AlMo2 (I4/mmm, no. 139) by PET-MAD-S 1.6 (machine-learned potential) -> polycrystalline shear modulus in the Voigt-Reuss-Hill approximation 91.32 GPa, Young's modulus (Voigt–Reuss–Hill average) 233.2 GPa, elastic modulus C11 319.6 GPa, elastic modulus C12 105.6 GPa, elastic modulus C13 123.3 GPa, elastic modulus C33 235.4 GPa
IrCaP (P-6m2, no. 187) by LDA -> bulk elastic modulus 119 GPa
Sn4NiPd (P4/mmm, no. 123) by r2SCAN+SOC -> density of states N(E) averaged over approximately EF ± 0.2 eV 0.399 states/eV per atom
Sn3GaAu4Mg4 (P-43m, no. 215), constrained to the Mg4Au4Al3Ga lattice by r2SCAN -> density of states N(E) averaged over approximately EF ± 0.4 eV 0.300 states/eV per atom
Cu3Au-type Mn3Ge, biaxial ε∥ = -1%, (001) plane by HSEsol (remark: doubtful) -> frequency of the lowest Γ-point optical mode (negative values denote imaginary frequencies) 159.1 1/cm
La2Br4ICl (Amm2, no. 38) by M05 -> calculated bandgap energy 4.35 eV
K2NbSbO6 (Fm-3m) by PBEsol -> Hill-averaged Poisson ratio 0.226, polycrystalline longitudinal sound velocity 8.134 km s⁻¹, isotropic aggregate VS 4.838 km s⁻¹, θD from the mean sound velocity 685.5 K
BiLi2NaBr6 (R-3, no. 148), biaxial ε∥ = +2.25%, (0001) plane by PBEsol+D3 -> strain energy 3.641 meV per atom, half-trace of the in-plane stress tensor (compression negative) 0.931 GPa
V2Mg2O7 (P-1, no. 2) by r2SCAN -> atomic volume 12.1 Å³/atom [experiment: volume 12.13 Å³/atom (diffraction)]
CrO2 (Fm-3m, no. 225), constrained to the WO2 lattice by LDA -> largest single-site spin moment (m_max) 2.113 μ_B
H2HgNCl (Pmma), -0.5% uniaxial strain along [010] by LDA -> frequency of the lowest Γ-point optical mode (negative values denote imaginary frequencies) 45.79 1/cm
GaNi4Ta (F-43m, no. 216) by r2SCAN -> mass density 11.11 g/cm^3, mean nearest-neighbour distance 2.475 Å, cell parameter a 6.622 Å, mean Ta-site bond distance (CN = 16) 2.776 Å